DFT results

Nb2Se [P4/nmm, no. 129]
functional: vdW-DF-cx
volume: 18.5 A^3/atom
measured: Nb2Se (C2/m): volume = 18.51 Å³/atom (diffraction)

BaP6Te [P21/m, no. 11]
functional: DFT (r2SCAN)
volume: 30.5 A^3/atom

KSb(PO4)2 [R-3m]
functional: DFT (r2SCAN)
volume: 15.9 A^3/atom

RbAlSb2 [Pna21, no. 33]
functional: r2SCAN+rVV10
volume: 36.1 A^3/atom

Si3O4BrCl3 [C2, no. 5]
functional: DFT (r2SCAN)
volume: 26.1 A^3/atom

GdMgNiSn [F-43m, no. 216]
functional: DFT (PBE)
volume: 19.8 A^3/atom

GdWB [P-62m, no. 189]
functional: DFT (r2SCAN)
volume: 16.6 A^3/atom

FeSb2 [Pnnm, no. 58], NM calculation
functional: r2SCAN+rVV10
volume: 19.6 A^3/atom
measured: FeSb2 (Pnnm): volume = 20.32 Å³/atom (diffraction)

VCo2Cu [Fm-3m, no. 225]
functional: DFT (r2SCAN)
volume: 11.4 A^3/atom

LiSc2Ir [Fm-3m]
functional: DFT (r2SCAN)
volume: 17.3 A^3/atom

NaHfON [P2/m, no. 10]
functional: r2SCAN+rVV10
volume: 12.4 A^3/atom

LaNb3O6 [R32]
functional: DFT (r2SCAN)
volume: 13.6 A^3/atom

SrP2O3N2 [Cm, no. 8]
functional: DFT (PBE)
volume: 13.7 A^3/atom

RuSeS [Pca21, no. 29]
functional: DFT (r2SCAN)
volume: 16.3 A^3/atom

CsMnCl3 [R-3m]
functional: r2SCAN+rVV10
volume: 27.0 A^3/atom
measured: volume = 27.94 Å³/atom (diffraction)

NaP [P212121, no. 19]
functional: hybrid DFT (HSE06)
volume: 21.4 A^3/atom
measured: volume = 21.60 Å³/atom (diffraction)

Ti2Nb3Rh3C [P63/mcm, no. 193]
functional: DFT (r2SCAN)
volume: 14.8 A^3/atom

LaSb [F-43m, no. 216]
functional: DFT (PBE)
volume: 48.3 A^3/atom
measured: LaSb (Fm-3m): volume = 33.93 Å³/atom (diffraction)

LaAs2 [P21/c, no. 14]
functional: r2SCAN+rVV10
volume: 25.1 A^3/atom
measured: LaAs2 (Cc): volume = 24.90 Å³/atom (295 K, diffraction)

Sb2Se2S [Pnma, no. 62]
functional: r2SCAN+rVV10
volume: 27.0 A^3/atom

Ba2MnCl6 [R-3, no. 148]
functional: r2SCAN+U
volume: 27.3 A^3/atom

Zr2HgC [P63/mmc, no. 194]
functional: DFT (r2SCAN)
volume: 18.0 A^3/atom

MnTcF6 [Fm-3m]
functional: r2SCAN+U
volume: 16.4 A^3/atom

K3P [P63/mmc]
functional: DFT (PBE)
volume: 36.1 A^3/atom

SrBiF7 [C2/c, no. 15]
functional: DFT (r2SCAN)
volume: 15.6 A^3/atom

Ni2Pd3Au2O8 [P-1, no. 2]
functional: DFT (r2SCAN)
volume: 13.8 A^3/atom

SrCa2PbO [Pmma]
functional: DFT (r2SCAN)
volume: 24.3 A^3/atom

Cu5Ga3O8 [R-3m, no. 166]
functional: DFT (r2SCAN)
volume: 10.9 A^3/atom

Ba2CuIrO6 [I4/mmm]
functional: DFT (r2SCAN)
volume: 13.3 A^3/atom

ZnAlPSe [Pmc21]
functional: DFT (r2SCAN)
volume: 21.9 A^3/atom

FrTaCl6 [F-43m, no. 216]
functional: HSEsol
volume: 35.6 A^3/atom

NH4PBr4 [P-1, no. 2]
functional: r2SCAN+D4
volume: 21.0 A^3/atom